[our DFT code (r2SCAN)] AlSb containing 10^17 Ge atoms/cm³, grown at 800 °C and anion richness 0 (0 = anion-poor, 1 = anion-rich): log10 of the p-type carrier density in 1/cm³ = 16.97, log10 of the solid solubility limit in atoms/cm³ = 20.32, supersaturation expressed as a chemical potential difference = -1.22 eV
[r²SCAN] B3Cd2O6 (I-43m, #217): net spin moment = 0.0 μB/atom
[GGA-PBE] ZrNbN2 (R-3m): net spin moment = 0.0 μB/atom
[r²SCAN] BaMgF4 (barium magnesium tetrafluoride) (Cmc2_1, #36): density = 4.54 g/cc, energy relative to the most stable decomposition products = 4 meV/atom, cohesive energy (E_coh) = 5.23 eV atom⁻¹; vs measured: density = 4.539 g/cm³ (orthorhombic, 293 K, X-ray density)
[r²SCAN] CsF12LaPb4 (C2, #5): average volume per atom = 18 Å³ per atom
[r2SCAN+rVV10] BBeCsN2 (Cc, #9): formation enthalpy = -1.1 eV atom⁻¹
[GGA-PBE] LuTe6Zr2 (P-31m, #162), (0001) surface plane: surface energy γ = 0.0 J m⁻²
[r2SCAN+rVV10] ordered K0.5Na1.5ThP2 (P-3m1, #164), (0001) surface plane: surface energy γ = 0.5 J m⁻²
[r²SCAN] B2ErOs3 (P6/mmm, #191) (remark: 4f moments left out): net spin moment = 0.0 μB/atom
[r2SCAN+rVV10] O3-NaCoO2 (R-3m): formation enthalpy = -1.6 eV atom⁻¹
[r²SCAN] Re5Si3 (I4/mcm, #140), (100) surface plane: vacuum work function = 4.5 eV
[r²SCAN] As3Ba4Pd3 (Amm2, #38): net spin moment = 0.0 μB/atom
[r²SCAN] AcAuPb (F-43m, #216), (100) surface plane: surface energy γ = 0.8 J m⁻²
[r²SCAN] ErGe3Ni (Cmmm, #65) (remark: 4f levels left out): theoretical bandgap energy = 0.0 eV
[r2SCAN+rVV10] Li3O5Tc (P-1, #2): formation enthalpy = -1.9 eV atom⁻¹
[our DFT code (PBE, five facets)] NbMo (B2) with the Mo-richness parameter set to 0.5: ⟨γ⟩ = 2.46 J m⁻², work function spread = 387 meV, average surface stress τ_avg = 1.67 N/m
[r2SCAN, against HSE06's band edges] BiCa2I (Fd-3m, #227), H interstitial (H_{i}): donor energy level below the bottom of the conduction band = 1.18 eV, acceptor ionisation energy (E_A − E_V) = 0.50 eV, energy separation between the deepest defect level and the nearest band edge = 0.50 eV
[r²SCAN] PtZn (Pm-3m, #221), (110) surface plane: surface energy γ = 1.3 J m⁻²
[r²SCAN] CaKP4Ru4 (Cmmm, #65): formation enthalpy = -0.8 eV atom⁻¹
[our DFT code (r2SCAN)] gallium-doped Si–5% Ge alloy grown at 900 °C with a dopant concentration of 10^20.41 cm⁻³: log10 of the p-type carrier density in 1/cm³ = 20.41, acceptor ionization energy = 0.0382 eV, decimal logarithm of the compensation charge density in cm⁻³ = 13.82
[VASP (PBE)] SiO2(1 nm)/HfO2(2.2 nm)/MoC structure whose capping and contact planes respectively contain 2 Y and 4 Ta: threshold voltage (Vt) = 0.258 V, log₁₀ of the leakage current density through the gate stack = -7.31 A/cm², WF_eff = 4.49 eV
[r²SCAN] γ2′-AuCd, (100) surface plane: surface energy γ = 0.8 J m⁻²
[r²SCAN] Ni2Si2Ti (I4/mmm, #139): density = 5.78 g/cc, cohesive energy (E_coh) = 5.31 eV atom⁻¹, electronic density of states at the Fermi level N(E_F) = 0.71 per eV per atom
[our DFT code (r2SCAN)] P/CN-modified Si(111) (θ_P = 2/3, θ_CN = 1/3): ionization potential (IP) = 7.34 eV, EA = 6.58 eV
[r2SCAN+U, scaled to measurement] rutile zinc difluoride: Mn²⁺ luminescence energy from r2SCAN+U = 2.11 eV
[r²SCAN] Ba2Rh9Sc3 (Immm, #71): density = 8.40 g/cc, energy relative to the most stable decomposition products = 186 meV/atom, cohesive energy (E_coh) = 5.05 eV atom⁻¹, electronic density of states at the Fermi level N(E_F) = 0.88 per eV per atom
[r²SCAN] Al4CsPt4 (I4/m, #87): formation enthalpy = -0.8 eV atom⁻¹
[r²SCAN] C15 NaPt2, (100) surface plane: vacuum work function = 4.4 eV
[r2SCAN+rVV10] ordered In0.5Al0.5F3 (R-3, #148): density = 4.44 g/cc, energy relative to the most stable decomposition products = 3 meV/atom, cohesive energy (E_coh) = 4.84 eV atom⁻¹
[GGA-PBE] L10 FeNi (P4/mmm), interstitial H: interstitial hydrogen binding energy = -0.09 eV, ΔV_rel(H_i) = 2.0 Å³, total magnetic moment of the cell with one extra H atom relative to the pristine cell = 0.01 μ_B, loss of net moment upon insertion of a single hydrogen atom = -0.01 μ_B
[r2SCAN+D4] AlOBr (Pmmn), (001) surface: surface energy γ = 0.1 J m⁻²
[r²SCAN] orthorhombic lanthanum indium oxide: average volume per atom = 14 Å³ per atom; vs measured: volume = 13.97 Å³/atom (295 K, diffraction)